Calculated properties

Calculations on C3H7NS in P212121 with r2SCAN+rVV10 yield an electron density-of-states effective mass of 3.9 m_e, a Nc at 300 K of 2e+20 cm⁻³, an energy of the next conduction band above the lowest one of 0.00 eV, an effective mass of holes of 5.5 m_e, a hole DOS mass mdh of 7.5 m_e and a Nv at 300 K of 5.1e+20 cm⁻³.

With DFT (r2SCAN), we obtain for Sc5Ru4Hg in P4/mmm an ωp of 5.56 eV, a √⟨v_F²⟩ of 6.15 ×10⁵ m/s, a ρ0λ product of 10.3 ×10⁻¹⁶ Ω m², a lowest plasma frequency ωp of 4.93 eV, a maximum plasma energy ħω_p of 5.85 eV and a product of resistivity and electron mean free path along the most favourable axis of 9.25 ×10⁻¹⁶ Ω m².

Calculations on Pd4Ag in Immm with DFT (r2SCAN) yield a cell volume per atom of 15.4 Å³ per atom.

Calculations on CaRhBi in Pnma with DFT (r2SCAN) yield a R(450 nm) of 38 %, a R(550 nm) of 36 %, a R(633 nm) of 39 % and a R(650 nm) of 41 %.

With DFT (r2SCAN), we obtain for PbTc(PO4)2 in C2/m an E_f of -2.09 eV/atom.

Calculations on Li2SeO4 in R-3 with DFT (r2SCAN) yield a cell volume per atom of 12.5 Å³ per atom. Experiment gives it a volume of 12.41 Å³/atom (diffraction).

With DFT (r2SCAN), we obtain for ordered AgSe0.5S1.5 in Cc an energy separation between the two highest valence bands of 0.04 eV.

With r2SCAN+U, we obtain for TlAcMn2O6 in Imm2 a cell volume per atom of 12.0 Å³ per atom.

With r2SCAN+U, we obtain for Na3Ce2Cl8 in C2/m a cell volume per atom of 28.5 Å³ per atom.

With r2SCAN+rVV10, we obtain for CsLiNpS3 in Cmcm an electron density-of-states effective mass of 8.1 m_e, a Nc at 300 K of 5.8e+20 cm⁻³, an energy separation to the next conduction band of the same spin of 0.00 eV, an effective mass of holes of 3.4 m_e, a hole DOS mass mdh of 4.6 m_e and a Nv at 300 K of 2.5e+20 cm⁻³.

With r2SCAN+U+rVV10, we obtain for CsTl2FeCl5 in I4/mcm an electron effective mass m* of 8.60 m_e.

With r2SCAN shifted to the HSE06 gap, we obtain for SrMg3SiN4 in I41/a a long-wavelength index of refraction of 2.10, a high-frequency dielectric constant ε∞ of 4.42, a refractive index at a wavelength of 589 nm of 2.17, a long-wavelength refractive-index anisotropy of 0.053, a refractive-index anisotropy at 589 nm of 0.066 and a constringence of 23.

With DFT (r2SCAN), we obtain for wolframite-type MgMoO4 (remark: elastically unstable) an elastic stiffness constant C11 of 226 GPa, an elastic stiffness constant C12 of 95.9 GPa, an elastic stiffness constant C13 of 102 GPa, an elastic stiffness constant C22 of 208 GPa, an elastic stiffness constant C23 of 89.3 GPa and an elastic stiffness constant C33 of 282 GPa.

With DFT (r2SCAN), we obtain for Fe5Al3B2 in P4/mbm an average net Bader charge per Fe atom of -0.64 e, an average net Bader charge per Al atom of 1.75 e and an average net Bader charge per B atom of -1.01 e.

With DFT (r2SCAN), we obtain for Fe2NiSi in I4/mmm an average Bader volume per Fe atom of 10.4 Å3, an average Bader volume per Ni atom of 11.3 Å3 and an average Bader volume per Si atom of 12.4 Å3.

With DFT (r2SCAN), we obtain for YSc3C2Te2 in P3m1 an average Bader volume per Y atom of 14.7 Å3, an average Bader volume per Sc atom of 10.7 Å3, an average Bader volume per C atom of 20.6 Å3 and an average Bader volume per Te atom of 33.2 Å3.

Calculations on SrCa2PdO5 in Immm with DFT (r2SCAN) yield an average Bader volume per Sr atom of 17.6 Å3, an average Bader volume per Ca atom of 11.7 Å3, an average Bader volume per Pd atom of 10.1 Å3 and an average Bader volume per O atom of 13.9 Å3.

Calculations on La2CoNi3Sb4 in P-4m2 with DFT (r2SCAN) yield a shear modulus μ of 47.4 GPa, an elastic modulus of 123 GPa, a Poisson ratio of 0.30, a calculated density of 8.15 g cm⁻³, a bulk modulus B of 101 GPa and a universal anisotropy index (5G_V/GR + KV/KR − 6) of 0.09.

With DFT (r2SCAN), we obtain for Ti3SnO8 in Immm a number of electrons in occupied 3d states per Ti atom of 1.9, a centroid of the occupied Ti 3d PDOS (E_VBM = 0) of -3.56 eV, a number of electrons in occupied 5s states per Sn atom of 0.6, a centroid of the occupied Sn 5s PDOS (E_VBM = 0) of -6.83 eV, a number of electrons in occupied 5p states per Sn atom of 0.8 and a centroid of the occupied Sn 5p PDOS (E_VBM = 0) of -4.44 eV.

Calculations on Ca5(BO3)3F in Cm with DFT (r2SCAN) yield an elastic stiffness constant C46 of 5.8 GPa.

With DFT (r2SCAN), we obtain for Co3RhAs4 in Pm an E_f of -0.26 eV/atom.

Calculations on BaIrSbO6 in P312 with DFT (r2SCAN) yield a nearest-neighbour bond length d(Ir–O) of 1.97 Å, a nearest-neighbour bond length d(Sb–O) of 2.00 Å and a nearest-neighbour bond length d(Ba–O) of 2.71 Å.

With r2SCAN+rVV10 shifted to the HSE06 gap, we obtain for BaLaCuSe3 in Pnma a long-wavelength index of refraction of 2.66, a high-frequency dielectric constant ε∞ of 7.09, a refractive index at a wavelength of 589 nm of 2.97, a long-wavelength refractive-index anisotropy of 0.024, a refractive-index anisotropy at 589 nm of 0.102 and an absorption threshold for vertical transitions at α = 1 μm⁻¹ of 1.94 eV.

With DFT (r2SCAN), we obtain for Mg3Ga2Al in Ibam a Ga 4s PDOS at EF (states/eV/Ga atom) of 0.047, a Ga 4p PDOS at EF (states/eV/Ga atom) of 0.46 and an Al 3p PDOS at EF (states/eV/Al atom) of 0.18.